Calculated properties

| formula | space group | case | functional | cell volume per atom [Å^3/atom] | experimental value |
|---|---|---|---|---|---|
| KMnF4 | Cmc2_1, #36 | - | r²SCAN+U | 14.5 | KMnF4 (P21/c): volume 14.23 Å³/atom (diffraction) |
| Sr2SBr2 | P6_3mc, #186 | - | r²SCAN | 33.8 | - |
| Ni3O3F | R-3m, #166 | - | r²SCAN+U | 10.4 | - |
| Ag2Fe3O2F7 | Ima2, #46 | - | r²SCAN+U | 12.7 | - |
| UIr2BeSi | P4/nmm, #129 | - | r²SCAN | 15.8 | - |
| BiHf2O3F5 | Cm, #8 | - | HSE06 | 11.8 | - |
| Ba2ZnAs2 | Ibam, #72 | - | r²SCAN+rVV10 | 30.2 | volume 30.14 Å³/atom (200 K, diffraction) |
| MgFeF6 | P-1, #2 | - | r²SCANh | 11.9 | - |
| UCo4B4 | P4_2/nmc, #137 | - | r²SCAN | 9.8 | volume 10.16 Å³/atom (diffraction) |
| Ni5Al2Si | I4/mmm | - | r²SCAN | 11.1 | - |
| RbNiO2 | C2/m, #12 | - | r²SCAN | 12.8 | - |
| CsLiBr2 | P4/nmm, #129 | - | r²SCAN+rVV10 | 32.3 | - |
| double perovskite Sr2CrOsO6 | Fm-3m, #225 | - | GGA-PBE | 12.1 | - |
| NaTl2IrF6 | Fm-3m, #225 | - | r²SCAN | 15.4 | - |
| NbCrCo2Sb2 | I-42d | - | GGA-PBE | 17.3 | - |
| HfSeS | R3m, #160 | - | GGA-PBE | 28.5 | - |
| W3B | Pnma, #62 | spin polarization neglected | r²SCAN | 13.3 | - |
| HgAl2Te4 | I-4 | - | r²SCAN+rVV10 | 32.1 | - |
| CoNbF6 | P-1, #2 | - | r²SCAN+U | 13.8 | - |
| RbZn4SbAs2 | P4/nmm, #129 | - | r²SCAN | 24.0 | - |
| EuPb3 | Pm-3m, #221 | - | GGA-PBE | 30.7 | volume 29.74 Å³/atom (diffraction) |
| CeCoAl | C2/m, #12 | - | r²SCAN | 18.4 | - |
| rock-salt CaS | Fm-3m, #225 | - | GGA-PBE | 23.3 | volume 23.03 Å³/atom (diffraction) |
| Cs4MgBiP | R3m, #160 | - | GGA-PBE | 53.8 | - |
| SrRu3B2 | P6/mmm | - | r²SCAN | 13.7 | - |
| Ni9Ga7 | I4/mmm, #139 | - | r²SCAN | 11.8 | - |
| YNiIn2 | Cmcm, #63 | - | r²SCAN | 20.6 | volume 20.52 Å³/atom (diffraction) |
| KBi2CuS4 | Cmc2_1, #36 | - | r²SCAN+rVV10 | 24.2 | volume 24.71 Å³/atom (diffraction) |
| LiCu3Fe4O12 | Im-3, #204 | - | r²SCAN+U | 9.7 | - |
| PbAu2SeS | P4_1, #76 | - | r²SCAN+rVV10 | 24.8 | - |
| MgOsGe2 | P42/mnm | - | r²SCAN | 17.8 | - |
| Y2NiRh | Fm-3m, #225 | - | r²SCAN | 19.6 | - |